PBEsol run on Zr2Ta2C2PN (P4/mmm), 3/3 superlattice finished: formation energy = -0.82 eV atom⁻¹
SevenNet-l3i5 (machine-learned potential) run on WN (P63/mmc) finished: formation energy = -0.26 eV atom⁻¹ [experiment: WN (δ, WC-type, P-6m2): formation enthalpy = -24.5 kJ/mol (298 K)]
PET-OMat-S (machine-learned potential) run on Ru4Zn2SnGe (P4/mmm), 2/2 superlattice finished: formation energy = -0.01 eV atom⁻¹
vdW-DF2 run on HfMgZn4 (Pmma), 2 + 2 superlattice (remark: doubtful: it includes the strain energy of another functional's geometry) finished: formation energy = -0.18 eV atom⁻¹
LDA run on K2ClI (C2/m) finished: formation energy = -1.93 eV atom⁻¹
r2SCAN run on ZrSnO4 (P21/c) (remark: doubtful) finished: formation energy = -2.79 eV atom⁻¹
r2SCAN run on BaSrHf2O6 (Fm-3m) finished: formation energy = -3.73 eV atom⁻¹
MACE-MPA-0+D3(BJ) (machine-learned potential) run on CdZnSeTe (P3m1) finished: formation energy = -0.50 eV atom⁻¹
revTPSS run on Ni4Co (I4/m) (remark: doubtful: it includes the strain energy of another functional's geometry) finished: formation energy = 0.00 eV atom⁻¹
MACE-MPA-0 (machine-learned potential) run on ZnHgHf2O6 (R32), 1/1 superlattice finished: formation energy = -2.56 eV atom⁻¹
MACE-MPA-0+D3(BJ) (machine-learned potential) run on In2Ga2AsSb3 (Pmm2) finished: formation energy = -0.10 eV atom⁻¹
LDA run on WS2, atomically thin sheet finished: formation energy = -1.01 eV atom⁻¹
PBE run on Ti2Mo2CN3 (P3m1) finished: formation energy = -0.74 eV atom⁻¹
PBE run on In2GaSb3 (I-4m2) finished: formation energy = -0.12 eV atom⁻¹
WC run on GaAlAs2 (Cm) (remark: doubtful: it includes the strain energy of another functional's geometry) finished: formation energy = -0.38 eV atom⁻¹
PET-MAD-S 1.6 (machine-learned potential) run on Nb6AlGa (P-4m2), 2/2 superlattice finished: formation energy = -0.24 eV atom⁻¹
PET-OMat-S (machine-learned potential) run on Heusler Co2FeGe finished: formation energy = -0.17 eV atom⁻¹ [experiment: formation enthalpy = -46.39 kJ/mol, or -0.1202 eV/atom (powder, 298 K, high-temperature direct synthesis calorimetry)]
rev-vdW-DF2 run on ZrTe2, atomically thin sheet (remark: doubtful: it includes the strain energy of another functional's geometry) finished: formation energy = -0.81 eV atom⁻¹
PBE run on K2Pb2PSb (P3m1) finished: formation energy = -0.28 eV atom⁻¹
r2SCAN+D3(BJ) run on SbTaC2 (P63mc) finished: formation energy = 0.57 eV atom⁻¹
PET-OMAD-S (machine-learned potential) run on GeBiSbS4, atomically thin sheet (remark: doubtful: it includes the strain energy of another functional's geometry) finished: formation energy = -0.26 eV atom⁻¹
r2SCAN run on CuPt-ordered Ga2PAs (R3m) (remark: doubtful: it includes the strain energy of another functional's geometry) finished: formation energy = -0.48 eV atom⁻¹
rev-vdW-DF2 run on SnGe3TeSe2S (Pm), 1 + 1 superlattice finished: formation energy = -0.28 eV atom⁻¹
MACE-MPA-0 (machine-learned potential) run on PdNiGeSi (Pm) finished: formation energy = -0.45 eV atom⁻¹